Within revPBE, the CoNiSi4(11-20) surface (#166) (7.6 Å thick) is found to have a calculated band gap of 0.00 eV. Within GGA-PBE, Li2TaNbO6 (#38) is found to have a calculated band gap of 3.38 eV. When bulk TaNO (C2/m) is measured, the optical gap is 2.15 eV (roughly, at an unstated temperature). The (001) surface of TaNO (C2/m) (12.8 Å film) was studied in HSE06@PBE, where its calculated band gap equals 2.91 eV. the TaNbO5(100) surface (#31) (3.8 Å thick) was studied in GGA-PBEsol, where its calculated band gap equals 2.82 eV. An atomically thin sheet of BiSbTe3 was studied in PW91, where its calculated band gap equals 0.84 eV. Within GGA-PBE, the (100) surface of HgMg2SeTe2 (Imm2) (6.7 Å film) is found to have a calculated band gap of 1.64 eV. Within revPBE, Cs2PbGeI6 (#26) is found to have a calculated band gap of 2.16 eV. MoSeTe (#8) was studied in HSE06@PBE, where its calculated band gap equals 0.95 eV.